Calculated properties

crystal  symmetry  case  measured  method  remark  calculated Eg^dir [eV]
wurtzite GaP  P63mc  -0.5% biaxial strain in the (0001) plane  GaP (wurtzite, P63mc): band gap = 2.13 eV (nanostructure, 4 K)  TASK  -  2.320
Pb4SnTe5  C2/m  biaxially strained by +1% in the (100) plane, cell otherwise fixed  Pb0.8Sn0.2Te (alloy, Fm-3m): band gap = 0.21 eV (300 K, p-type, near-surface region, from extrapolation of capacitance curve, electrolyte capacitance-voltage)  DFT (PBEsol)  -  0.483
SbSI  P21/m  -  SbSI (phase not stated): smallest direct gap = 2.03 eV (thermoabsorption)  revPBE+D3(BJ)  -  1.558
ZrSiC2  P3m1  at 6 GPa  -  HSE06@PBE  doubtful: the step to a band edge, which was taken from another method's bands, may not hold here  0.825